First-principles data

tungsten disulfide (WS2) (No. 194)
functional: DFT-LDA
computed bandgap energy: 0.81 eV
lab value: band gap 1.35 eV (indirect)

PtNiSi (No. 156), (11-20) surface, slab thickness = 7.8 Å
functional: r2SCAN+rVV10
computed bandgap energy: 0.00 eV
lab value: bulk PtNiSi (P-62m): band gap 0 eV (metallic, no gap)

LiBiO3 (R-3c), (11-20) surface, 5.4 Å film
functional: DFT (PBE)
computed bandgap energy: 0.51 eV
lab value: bulk LiBiO3 (Pccn): optical gap 1.8 eV (diffuse reflectance)

ZrPtS4 (No. 10)
functional: optB88-vdW
computed bandgap energy: 0.72 eV

In2AlGaO6 (No. 8)
functional: r2SCAN meta-GGA
computed bandgap energy: 2.08 eV

RuPdGe2 (No. 31)
functional: HSE03
remark: doubtful: the step to a band edge, which was taken from another method's bands, may not hold here
computed bandgap energy: 0.00 eV

Ti2V4TaNbSi8 (No. 38)
functional: DFT (PBEsol)
computed bandgap energy: 0.00 eV

GaBP2 (P3m1), (11-20) surface, 3.5 Å film
functional: DFT (PBEsol)
computed bandgap energy: 1.21 eV

FePt2Ni (No. 12)
functional: DFT (PBE)
computed bandgap energy: 0.00 eV

FeRu (No. 123)
functional: DFT (PBE)
computed bandgap energy: 0.00 eV

SnPtS4, 2D sheet
functional: HSE06 hybrid DFT
computed bandgap energy: 2.16 eV

hafnium oxysulfide (HfOS) (No. 198), (001) surface, slab thickness = 11.3 Å
functional: DFT (PBEsol)
computed bandgap energy: 2.09 eV

Ca2AsBr (No. 156)
functional: revPBE
computed bandgap energy: 1.93 eV

Na2ClF (No. 123), (110) surface, slab thickness = 13.3 Å
functional: DFT (PBE)
computed bandgap energy: 4.98 eV

Ag4Br3Cl (No. 215)
functional: GFN1-xTB (tight binding)
computed bandgap energy: 2.62 eV

theta-alumina (No. 12)
functional: HSE06@PBE
computed bandgap energy: 6.38 eV
lab value: band gap 7.4 eV (θ)

SnGePCl (No. 31), 2D sheet, 2-layer stack
functional: HSE06@PBE
computed bandgap energy: 1.42 eV

In2GaP3 (No. 156), (11-20) surface, slab thickness = 8.1 Å
functional: HSE06@PBE
computed bandgap energy: 1.96 eV

Bi2Sb2SeTe5 (Pm), sheet, 3 layers
functional: HSE06 hybrid DFT
computed bandgap energy: 0.53 eV

GeBi2Te4 (No. 166), 2D sheet, 1 monolayer
functional: HSE06 hybrid DFT
computed bandgap energy: 1.39 eV
lab value: bulk GeBi2Te4 (R-3m): band gap 0.2 eV (0 K)

AlBN2, (010) film, about 10 Å thick (on the ordered crystal's own axes), with In for the outermost Al
functional: PBE+D4
computed bandgap energy: 0.00 eV

Sn4TeS3Se4 (No. 156), 2D sheet, 2-layer stack
functional: HSE06@PBE
computed bandgap energy: 1.24 eV

MoSeTe (No. 62)
functional: HSE06 hybrid DFT
computed bandgap energy: 1.33 eV

PbBr2 (P3m1), sheet, 1 layer
functional: HSE06@PBE
computed bandgap energy: 3.60 eV
lab value: bulk PbBr2 (Pnma): band gap 4.1 eV (8 K, two-photon excitation spectroscopy)